Calculated properties

Compound  Symmetry  Case  Functional  Remark  Result  observed
chalcopyrite BeGeN$_2$  -  ε$_{biax}$ = +2.4% in the (001) plane, all other strains zero  DFT-HSE06  -  calculated band-gap energy 4.39 eV  unstrained BeGeN2 (Pmc21): band gap = 4.9 eV (powder, diffuse reflectance)
3R-AlCuO$_2$  -  -0.8% uniaxial strain parallel to [11-20]  DFT-HSE06  -  calculated E$_g$ (direct) 3.978 eV  -
ScYO$_4$  Cm  (010) biaxial strain, ε = +2%  r2SCANh  -  calculated band-gap energy 4.95 eV  -
TiZrS2Se2  P-3m1  at 6 GPa  rVV10  without LO-TO splitting  maximum zone-center phonon frequency (no LO-TO splitting) 358 cm-1  -
Al$_3$GaP$_2$Sb$_2$  P-4m2  -1% uniaxial strain parallel to [001]  DFT-r2SCAN  -  strain energy per atom 0.533 meV/atom; uniaxial stress σ (positive in tension) -0.690 GPa  -
Ba$_2$K$_2$AsP  P-4m2  -  DFT-r2SCAN  -  max. Γ phonon freq. (computed cell) 190.9 cm-1; mixing enthalpy with respect to F-43m KBaP and F-43m KBaAs 1.400 meV/atom  -
ZnCu$_2$SiSe$_2$Te$_2$  Fmm2  -  evGW@r2SCAN  -  calculated E$_g$ (direct) 0.869 eV  -
SnGa$_2$Mg$_4$Ba  P4/mmm  -  PET-OMAD-S (machine-learned potential)  -  lowest q = 0 optical phonon frequency ν$_{opt}$ (minus sign if imaginary) 72.72 cm-1  -
KAsS$_2$  P-3m1  -  DFT-PBEsol  -  Debye temperature derived from elastic moduli 349.0 K  -
Zn$_2$SrF$_6$  P-31m  -2% uniaxial strain parallel to [1-100]  DFT-PBEsol  -  calculated E$_g$ (direct) 4.797 eV  -
Al$_3$ZnLa$_3$Si$_2$  P-62m  -  PET-OMat-S (machine-learned potential)  -  atomic volume 22.5 Å3/atom  -
BaHSI  P6$_3$mc  -  DFT-PBEsol  without LO-TO splitting  maximum zone-center phonon frequency (no LO-TO splitting) 2591 cm-1  -
Sn4ZrS4Se6  P3m1  -  PET-OMAD-S+D3(BJ) (machine-learned potential)  -  shear modulus (VRH average) 24.09 GPa; aggregate Young's modulus Y (VRH) 61.04 GPa; elastic constant C$_{11}$ 117.3 GPa; elastic constant C$_{12}$ 35.33 GPa; elastic constant C$_{13}$ 25.06 GPa; elastic constant C$_{33}$ 41.64 GPa  -
ordered Mg$_{0.5}$Hg$_{0.5}$Te  Pmn2$_1$  -  DFT (LDA)  doubtful: it includes the strain energy of another functional's geometry  E$_{form}$ -0.45 eV per atom  -
rocksalt ScS  Fm-3m  -0.75% uniaxial strain parallel to [001]  M06-SX  -  density of states within about 0.2 eV of the Fermi energy 0.375 states/eV per atom; Fermi-surface average of v$_F$ 10.61 10⁵ m/s; strain energy per atom 1.333 meV/atom; uniaxial stress σ (positive in tension) -2.325 GPa  -
GdNaSe$_2$  R-3m  (0001) biaxial strain, ε = -1.6%  DFT-r2SCAN  -  maximum local spin moment 7.019 μ_B; strain energy per atom 4.268 meV/atom; mean in-plane stress σ$_∥$ (positive = tensile) -1.673 GPa  -